First-principles data

Calculations on ordered Hf0.5Ti0.5V3 (P21/m) (2 + 2 superlattice) with PET-MAD-S 1.6 (machine-learned potential) yield a bulk modulus B of 114 GPa.

With BLYP, we obtain for Mg4RhNiAuAg (R3m) (1 + 1 superlattice) (remark: doubtful: it includes the strain energy of another functional's geometry) an E_f of -0.44 eV per atom.

Calculations on LaYTa2O8 (Cm) (2 + 2 superlattice) with SevenNet-l3i5 (machine-learned potential) yield a mean atomic volume of 13.8 Å3/atom.

Calculations on CuAuAgIn (Pmm2) (1 + 1 superlattice) with r2SCAN meta-GGA (remark: doubtful: it includes the strain energy of another functional's geometry) yield an E_f of -0.04 eV per atom.

With r2SCAN meta-GGA, we obtain for AuInGeSe2S2 (P-4) (2 + 2 superlattice) an average electron effective mass of 0.14 m_e.

Calculations on Ti2CrCo (P4/mmm) with DFT-LDA yield a theoretical energy gap of 0.00 eV.

With r2SCAN meta-GGA, we obtain for Au2Zn3Cu3 (Pmmn) (2 + 2 superlattice) an average bond length from Zn to its 12 closest atoms of 2.725 Å.

With PBEsol+DMFT, we obtain for a nanosheet of Mn2SSe2 a long-time d-shell moment in the paramagnet (maximum over sites) of 3.813 μB and an instantaneous d-shell moment (maximum over sites) of 3.955 μB.

With DFT (PBEsol), we obtain for MgTiIrZn (F-43m) an E_f of -0.44 eV per atom.

With HSE06 hybrid DFT, we obtain for HfSb2 (P4/nmm) a mean atomic volume of 24.0 Å3/atom. Experiment gives HfSb2 (Pnnm) a volume of 24.00 Å³/atom (diffraction).

With HSE06 hybrid DFT, we obtain for ordered Cd0.5Hg0.5Se (P4/nmm) (4 + 4 superlattice) a theoretical energy gap of 0.00 eV.

With HSE06 hybrid DFT, we obtain for CdTiAlGa (Pmmm) (1 + 1 superlattice) a mean atomic volume of 16.7 Å3/atom.